We ran WC on NbCrCSi in R3m, rhombohedral (+2% equibiaxial strain in (0001)) and found that its calculated energy gap is 0.0 eV.
When WHfB in P3m1, trigonal (in the unit cell of HfWC) is calculated with PBEsol, the calculated energy gap is 0.0 eV.
When TiZrBa2O6 in P4/mmm, tetragonal (under uniaxial strain of +3% in the [001] direction, other dimensions fixed) is calculated with PBEsol0, the calculated energy gap is 3.9 eV. When unstrained TiZrBa2O6 (alloy, Pm-3m) is measured, the band gap is 3.3 eV (diffuse reflectance).
We ran HSE06 on SnInCo3S2 in R-3m, rhombohedral (-1.5% equibiaxial strain in (11-20)) (remark: doubtful: the step to a band edge, which was taken from another method's bands, may not hold here) and found that its calculated energy gap is 0.8 eV.
When KRbAs2F12 in P-1, triclinic (in the unit cell of CsKAs2F12) is calculated with PBEsol, the calculated energy gap is 5.3 eV.
When GaInN2 in P3m1, trigonal is calculated with GW (G₀W₀@PBE), the calculated energy gap is 0.9 eV. Measurements on In0.5Ga0.5N (alloy, wurtzite, P63mc) find a band gap of 1.75 eV (film, 295 K, optical absorption).
We ran PBE+U on Pb2HfTiO6 in Pmm2 (-1.6% biaxial strain in the (001) plane) and found that its calculated energy gap is 2.4 eV.
We ran HSE06 on cubic scandium nitride ((001) plane strained biaxially by -2.25%, remaining dimensions unchanged) and found that its calculated energy gap is 0.8 eV. As measured, unstrained ScN (Fm-3m) has a band gap of 0.9 eV.
We ran LAK on WHfO4 in P-4m2, tetragonal (in the unit cell of HfZrO4) and found that its calculated energy gap is 0.0 eV.
We ran WC on HfCs2S3 in P21/m, monoclinic and found that its calculated energy gap is 1.4 eV.
When germanium carbide in P63/mmc, hexagonal is calculated with PBE+D3(BJ), the calculated energy gap is 1.0 eV.
We ran LDA+SOC on cubic PTO (under 3 GPa) and found that its calculated energy gap is 1.6 eV.